First-principles data

| crystal | symmetry | system | theory | calculated E_gap [eV] | lab value |
|---|---|---|---|---|---|
| Al₂ZrO₅ | Cmcm | - | MS2 | 5.18 | - |
| Y₂MgAl | P4/mmm | same cell size and shape as Y₂ZnAl | HSE12s | 0.00 | - |
| MgBeGe₂As₄ | I-4 | - | HSE06 hybrid DFT | 1.30 | - |
| Cs₂H₂S | I4/mmm | - | DSH | 4.58 | - |
| SnGe₃S₃Te | Pm | - | DFT-LDA | 0.44 | - |
| Hf₅S₃Se₅Te₂ | P3m1 | - | DFT-LDA | 0.00 | - |
| Hf₂N₂O | I4/mmm | - | DFT-LDA | 1.82 | - |
| GeGa2O4 | Ama2 | +1% biaxial strain in the (010) plane | HSE06 hybrid DFT | 4.57 | - |
| InAl₂P₂Sb | I-4m2 | pressurized to 8 GPa | HSE06 hybrid DFT | 1.49 | - |
| AgCuGa₂Se₄ | I-42m | - | HISS+SOC | 1.24 | - |
| V₅Cu | Cmmm | - | DFT (PBEsol) | 0.00 | - |
| In2GaAlO6 | P-6m2 | +1.6% biaxial strain in the (0001) plane | HSE06 hybrid DFT | 3.37 | - |
| MnMgC2O6 | R-3 | - | rVV10+U+SOC | 3.94 | - |
| MgTiAuCu | F-43m | same cell size and shape as MgTiAuAg | HSE06 hybrid DFT | 0.00 | - |
| anatase TiO2 | I41/amd | - | evGW0@PBEsol | 4.18 | band gap = 3.2 eV (anatase, bulk) |
| MgLiVO₄ | Cmcm | pressurized to 5 GPa | HSE06 hybrid DFT | 5.00 | MgLiVO4 (Cmcm) at ambient pressure: band gap = 3.43 eV (powder, UV-Vis diffuse reflectance) |
| RbIn₄I₅ | I4/m | (001) biaxial strain, ε = +2.25% | mTASK | 3.72 | - |
| ScNbP2 | R-3m | on the lattice of ScZrP2 | HSE06 hybrid DFT | 0.00 | - |
| alpha-quartz germanium dioxide | - | - | M06 | 5.84 | band gap = 6.6 eV (hexagonal, quartz type) |
| HfScCu | P4/nmm | same cell size and shape as HfTiCu | r2SCAN meta-GGA | 0.00 | - |
| HfAuCuIn | F-43m | - | mBEEF | 0.00 | - |
| AgIr2CuAl4 | P4mm | - | HSE06 hybrid DFT | 0.00 | - |
| PbCdSe₂ | R3m | same cell size and shape as HgCdSe₂ | HSE06 hybrid DFT | 1.22 | - |
| MgCd3As8 | C222 | - | HSE06 hybrid DFT | 1.22 | - |
| Hf2MoAu | P4/mmm | - | AM05 | 0.00 | - |
| HfPd₂P₂ | P-3m1 | - | r2SCAN meta-GGA | 0.00 | - |
| CuAgGeS₂Te | Cm | (010) biaxial strain, ε = +3% | N12 | 0.32 | - |
| Al₃NPAs | Imm2 | (001) biaxial strain, ε = -1% | PBEsol0 | 1.66 | - |
| ScTaO4 | I-4m2 | - | DD-r2SCANH | 5.17 | - |
| InGaAl₄Sb₆ | P3m1 | - | r2SCAN meta-GGA | 0.48 | - |
| rock salt cadmium sulfide | - | - | HSEsol | 1.10 | CdS (hexagonal (greenockite)): band gap = 2.42 eV (direct) |
| KTlSSe | I2₁2₁2₁ | - | evGW@r2SCAN | 2.13 | - |